First-principles data

| compound | symmetry | case | measured | functional | result |
|---|---|---|---|---|---|
| Ge5Si9 | R3m | -4.5% biaxial strain in the (0001) plane | - | MACE-MPA-0 (machine-learned potential) | energy relative to the unstrained cell 53.42 meV/atom; mean in-plane stress, positive in tension -9.341 GPa |
| fcc palladium | - | - | C44 71.37 GPa (single crystal, 293 K, ultrasonic), Poisson's ratio 0.39 (fcc), longitudinal speed of sound 4.599 km/s (298 K, quasi-isotropic), transverse speed of sound 1900 m/s, or 1.9 km/s (fcc), Debye temperature 275 K (fcc, calorimetric, approximate) | GGA-PBE | elastic constant C44 68.31 GPa; Poisson's ratio (Hill average) 0.375; longitudinal speed of sound in a polycrystal 4.516 km/s; transverse speed of sound in a polycrystal 2.022 km/s; elastic Debye temperature 272.6 K |
| NaBaF3 | Pm-3m, No. 221 | - | - | GW (G0W0@PBE) | calculated band gap 9.43 eV |
| ZrMoN2 | Pmm2 | - | - | GGA-PBE | calculated band gap 0.00 eV |
| Ba2HfVO6 | P4/mmm, No. 123 | - | - | HSEsol | largest spin moment on one atom 0.975 μB |
| Y4Se3 | R-3m | - | - | WC | volume 25.1 Å³/atom |
| Sc2Se2Te | - | free-standing 2D crystal | - | GGA-PBEsol | lattice constant a 3.932 Å; mean distance to the nearest neighbour 2.677 Å; height between the outermost atoms 6.443 Å; shortest distance from Se to its first shell of neighbours 2.596 Å; longest distance from Se to its first shell of neighbours 2.596 Å |
| β-iron monoboride | Pnma, No. 62 | spins alternating (010) planes | FeB (Pnma): ordered moment 1.1 μB (for Fe, 4 K, magnetisation) | DFT-LDA | density of states within about 0.2 eV of the Fermi level 1.007 states/eV per atom; largest spin moment on one atom 0.787 μB; energy relative to the ferromagnetic start 62.82 meV per Fe atom |